Mo$_3$Co$_3$Ru$_2$ (No. 25); r2SCAN (remark: doubtful); volume 14 Å³/atom
Ba2LaCoO6 (Fm-3m); GAM; volume 15 Å³/atom
LaNi (Cmcm); MACE-MPA-0 (machine-learned potential); volume 23 Å³/atom
Hg$_3$SnZnTe$_5$ (No. 160); LDA; volume 26 Å³/atom
Fe$_3$ZnGe$_2$ (No. 191); PBEsol; volume 14 Å³/atom
ScZr$_2$Ag$_3$Al$_3$ (No. 38); PET-MAD-S 1.6 (machine-learned potential); volume 19 Å³/atom
Hf4NbC4 (I4/m), -1% biaxial strain in the (001) plane; r2SCAN; volume 13 Å³/atom
Pb3Sn2SSe4 (R3m), -1.5% biaxial strain in the (0001) plane; MACE-MPA-0 (machine-learned potential); volume 28 Å³/atom
CsCl-type cobalt monosilicide (No. 221); r2SCAN; volume 11 Å³/atom
LuZrNO2 (Imma); r2SCAN; volume 13 Å³/atom
C6H8N10O10 (P-1), -1.6% biaxial strain in the (010) plane; r²SCAN+D3(BJ); volume 10 Å³/atom; vs measured: unstrained C6H8N10O10 (P-1): volume = 10.11 Å³/atom (173 K, diffraction)
HfTi2Mo2N5 (R3m); r2SCAN; volume 10 Å³/atom
TaW$_3$Se$_5$Te$_3$ (No. 156); rVV10; volume 24 Å³/atom
NaLaZr$_2$O$_6$ (No. 146); PBEsol; volume 13 Å³/atom
Ti$_2$TaRu (No. 40); r2SCAN; volume 16 Å³/atom
WMnFeGa (No. 215); AM05; volume 12 Å³/atom